BiInSe2Te, sheet by revPBE → work function 5.51 eV
Ba2N in R-3m by r²SCAN+D3(BJ) → N(E) within ~0.2 eV of E$_F$ 0.527 states/eV per atom, mean Fermi velocity ⟨v$_F$⟩ 3.121 10⁵ m/s
Na$_2$TaNbO$_6$ in R3 by DFT (r2SCAN) (remark: doubtful) → direction-averaged hole mass m$_h$ (harmonic mean) 4.698 mₑ
Mo in Im-3m, +1.2% uniaxial strain along [111] by DFT (PBEsol) → N(E) within ~0.2 eV of E$_F$ 0.620 states/eV per atom, mean Fermi velocity ⟨v$_F$⟩ 8.014 10⁵ m/s, E$_{strained}$ − E$_{unstrained}$ 2.053 meV/atom, σ$_{uniaxial}$ (tensile > 0) 3.361 GPa
fluorite-type PtIn$_2$ by PET-OMat-S (machine-learned potential) → polycrystalline P-wave velocity 3.344 km/s, transverse sound velocity v$_t$ of the polycrystalline aggregate 1.471 km/s, Debye characteristic temperature from elastic data 175.0 K
KSrCO$_3$F in P$\bar{6}$m2, +3% equibiaxial strain in (11$\bar{2}$0) by PET-MAD-S 1.6 (machine-learned potential) → average volume per atom 16.7 A^3/atom [experimental value: unstrained KSrCO3F (P-6m2): volume 16.07 Å³/atom (293 K, diffraction)]
Mg2GeSiO6 in R3 by SevenNet-0+D3(BJ) (machine-learned potential) → Hill-averaged shear modulus G$_H$ 99.96 GPa, isotropic Young's modulus in the Voigt–Reuss–Hill (VRH) scheme 252.9 GPa, C11 368.6 GPa, C12 140.7 GPa, C13 79.67 GPa, C33 298.3 GPa
AgCuGa$_2$Se$_4$ in I$\bar{4}$, under 6 GPa pressure by DFT (PBEsol) → ΔV/V$_0$ -7.208 %